crystal & space group & system & theory & volume [Å³/atom] & expt. \\
\hline
Mo4S7Se & Cm & +0.8% biaxial strain in the (100) plane & r2SCAN+D3(BJ) & 18.4 & - \\
hexagonal Ga2TlLa3Mg3 & #174 & - & PET-OMAD-S (machine-learned potential) & 25.5 & - \\
orthorhombic VLaO3 & #62 & - & DFT (PBE) & 12.2 & volume = 12.11 Å³/atom (diffraction) \\
tetragonal SnCsIBr2 & #123 & under uniaxial strain of +1% in the [110] direction & DFT-LDA & 39.9 & - \\
Ca5Co2Hg & I4/mcm & - & DFT (PBE) & 27.5 & - \\
hexagonal Co3Ti3GeSi2 & #189 & under uniaxial strain of -1% in the [1-100] direction & DFT (PBE) & 13.2 & - \\
HfSi2O6 & C222 & - & PET-OMAD-S (machine-learned potential) & 16.9 & - \\
monoclinic CuAu7 & #12 & - & MACE-MPA-0 (machine-learned potential) & 17.5 & - \\